DFT-HSE06 gives wurtz-stannite Li$_{2}$CdSnS$_{4}$ a calculated E$_{g}$^dir of 3.10 eV. When it is measured, the band gap is 3.26 eV (orthorhombic).
r²SCANh gives antiperovskite Ca$_{3}$SnO a calculated E$_{g}$^dir of 0.49 eV, a density ρ of 3.79 g/cc and an energy above the convex hull of competing phases of -58 meV atom⁻¹.
DFT-HSE06 predicts that Ba$_{2}$Sb$_{2}$S$_{5}$ (space group Pca2$_{1}$, orthorhombic) has a calculated E$_{g}$^dir of 1.81 eV and a calculated E$_{gap}$ with SO coupling of 1.78 eV.
DFT-HSE06 gives InAsS (space group P21/m) a calculated E$_{g}$^dir of 1.47 eV.
DFT-HSE06 gives Ca4Sb2Te (space group I-42d) a calculated E$_{g}$^dir of 2.10 eV and a calculated E$_{gap}$ with SO coupling of 1.68 eV.
r²SCAN+rVV10 gives LiSiBO$_{4}$ (space group I$\bar{4}$, tetragonal) a calculated E$_{g}$^dir of 7.91 eV.
DFT-HSE06 gives NaBi3O4I2 (space group Amm2) a calculated E$_{g}$^dir of 3.10 eV, a calculated E$_{gap}$ with SO coupling of 2.02 eV, a density ρ of 7.46 g/cc and an energy above the convex hull of competing phases of -10 meV atom⁻¹.
DFT-HSE06 predicts that CdSiN$_{2}$ (space group Pna2$_{1}$, orthorhombic) has a calculated E$_{g}$^dir of 3.35 eV and a calculated E$_{gap}$ with SO coupling of 2.80 eV.
DFT-HSE06 gives tetragonal strontium molybdate a calculated E$_{g}$^dir of 5.22 eV and a calculated E$_{gap}$ with SO coupling of 5.21 eV.
r²SCAN+rVV10 gives ordered CdTe$_{0.8}$S$_{0.2}$ (space group Imm2, orthorhombic) a calculated E$_{g}$^dir of 0.95 eV.
DFT-HSE06 predicts that the lutetium copper oxide LuCuO$_{2}$ (space group R$\bar{3}$m, rhombohedral) has a calculated E$_{g}$^dir of 4.09 eV, a calculated E$_{gap}$ with SO coupling of 3.84 eV, a density ρ of 7.65 g/cc and an energy above the convex hull of competing phases of -6 meV atom⁻¹.
DFT-HSE06 predicts that the sodium beryllium oxide Na$_{6}$BeO$_{4}$ (space group P6$_{3}$mc, hexagonal) has a calculated E$_{g}$^dir of 3.68 eV.
DFT-HSE06 gives dolomite-type MgCd(CO3)2 (space group R-3) a calculated E$_{g}$^dir of 6.59 eV and a calculated E$_{gap}$ with SO coupling of 5.78 eV.
DFT-r2SCAN predicts that Si3As4 (space group P-43m) has a calculated E$_{g}$^dir of 0.78 eV.
DFT-HSE06 gives Li$_{2}$CdSiSe$_{4}$ (space group I$\bar{4}$, tetragonal) a calculated E$_{g}$^dir of 3.57 eV and a calculated E$_{gap}$ with SO coupling of 3.43 eV.
DFT-HSE06 predicts that PbTi2O6 (space group Pbcn) has a calculated E$_{g}$^dir of 3.52 eV, a calculated E$_{gap}$ with SO coupling of 3.45 eV, a density ρ of 6.62 g/cc and an energy above the convex hull of competing phases of 35 meV atom⁻¹.
DFT-HSE06 gives the mercury zinc sulfide Hg$_{2}$ZnS$_{3}$ (space group Cmc2$_{1}$, orthorhombic) a calculated E$_{g}$^dir of 1.29 eV and a calculated E$_{gap}$ with SO coupling of 1.28 eV.
DFT-HSE06 predicts that the bismuth gallium sulfide Bi$_{3}$GaS$_{6}$ (space group Cmc2$_{1}$, orthorhombic) has a calculated E$_{g}$^dir of 2.29 eV and a calculated E$_{gap}$ with SO coupling of 1.51 eV.
DFT-HSE06 predicts that BeCdSi2As4 (space group I-42m) has a calculated E$_{g}$^dir of 0.94 eV, a calculated E$_{gap}$ with SO coupling of 0.75 eV, a density ρ of 4.67 g/cc and an energy above the convex hull of competing phases of 73 meV atom⁻¹.
DFT-HSE06 gives ordered Mg$_{0.25}$Hg$_{0.25}$Zn$_{0.5}$Se (space group I$\bar{4}$2m, tetragonal) a calculated E$_{g}$^dir of 1.98 eV.
DFT-HSE06 predicts that K4ThO4 (space group P-421c) has a calculated E$_{g}$^dir of 3.74 eV and a calculated E$_{gap}$ with SO coupling of 3.57 eV.
DFT-HSE06 gives potassium ditellurite (K$_{2}$Te$_{2}$O$_{5}$) (space group P2$_{1}$/c, monoclinic) a calculated E$_{g}$^dir of 4.77 eV and a calculated E$_{gap}$ with SO coupling of 4.62 eV.
DFT-HSE06 gives the lutetium copper oxide LuCu$_{2}$O$_{4}$ (space group I4$_{1}$/a, tetragonal) a calculated E$_{g}$^dir of 2.12 eV, a density ρ of 8.20 g/cc and an energy above the convex hull of competing phases of 23 meV atom⁻¹.
DFT-HSE06 predicts that MgZrN2 (space group I41/amd) has a calculated E$_{g}$^dir of 1.61 eV, a calculated E$_{gap}$ with SO coupling of 1.58 eV, a density ρ of 5.26 g/cc and an energy above the convex hull of competing phases of -105 meV atom⁻¹.
DFT-HSE06 gives the silver zinc indium telluride AgZn$_{2}$InTe$_{4}$ (space group I$\bar{4}$, tetragonal) a calculated E$_{g}$^dir of 1.29 eV and a calculated E$_{gap}$ with SO coupling of 1.01 eV.
DFT-HSE06 gives Ti(CO3)2 (space group R-3) a calculated E$_{g}$^dir of 4.22 eV.
DFT-HSE06 predicts that BaSiO3 (space group P212121) has a calculated E$_{g}$^dir of 6.48 eV, a density ρ of 4.38 g/cc and an energy above the convex hull of competing phases of 23 meV atom⁻¹. Experimentally, it has a density of 4.399 g/cm³ (orthorhombic, 298 K).
DFT-HSE06 gives BaAg$_{2}$GeS$_{4}$ (space group I$\bar{4}$2m, tetragonal) a calculated E$_{g}$^dir of 2.09 eV and a calculated E$_{gap}$ with SO coupling of 1.64 eV. In the lab, BaAg2GeS4 (I-42m) shows a band gap of 2.02 eV (powder, UV-Vis-NIR diffuse reflectance).
DFT-HSE06 predicts that Rb2Pt(CN)4 (space group Imma) has a calculated E$_{g}$^dir of 3.19 eV.
DFT-HSE06 gives BaAl2O4 (space group P6322) a calculated E$_{g}$^dir of 5.77 eV and a calculated E$_{gap}$ with SO coupling of 5.61 eV. Experimentally, BaAl2O4 (P63) has a band gap of 5.8 eV (approximate).
DFT-HSE06 predicts that the titanium tin oxide TiSnO$_{3}$ (space group I4/m, tetragonal) has a calculated E$_{g}$^dir of 2.32 eV.
DFT-HSE06 predicts that TaSbO$_{4}$ (space group P$\bar{1}$, triclinic) has a calculated E$_{g}$^dir of 3.77 eV and a calculated E$_{gap}$ with SO coupling of 3.67 eV. Experiment gives TaSbO4 (Pna21) a band gap of 3.7 eV (powder, diffuse reflectance).